DFT results

HSE06 gives RbNaTe3 (Cmc21) a theoretical bandgap energy of 1.40 eV. r2SCAN+rVV10 gives Li3Fe5S8 (I-4) a theoretical bandgap energy of 0.17 eV. r2SCAN+U predicts that CuMnP₂O₇ (C2, no. 5) has a theoretical bandgap energy of 0.50 eV. r2SCAN predicts that ThIn (Pbcm) has a theoretical bandgap energy of 0.00 eV. HSEsol predicts that RbKHgTe₂ (I-4m2, no. 119) has a theoretical bandgap energy of 0.38 eV. PBE0 gives K2C3O4F6 (Cm) a theoretical bandgap energy of 8.36 eV. r2SCAN gives LiCuAl₂Se₄ (I-4, no. 82) a theoretical bandgap energy of 2.23 eV. HSE06 predicts that Ba6N3I2Cl (P-3m1) has a theoretical bandgap energy of 1.95 eV. HSE06 gives zinc carbodiimide (P3₁21, no. 152) a theoretical bandgap energy of 5.18 eV. Experiment gives ZnCN2 (I-42d) a band gap of 4.32 eV (indirect gap). PBE gives LuBr3 (R-3) a theoretical bandgap energy of 4.43 eV. HSE06 gives Rb₂KCoF₆ (Fm-3m, no. 225) a theoretical bandgap energy of 5.49 eV. r2SCAN predicts that CsMoSe₂ (Immm, no. 71) has a theoretical bandgap energy of 0.63 eV.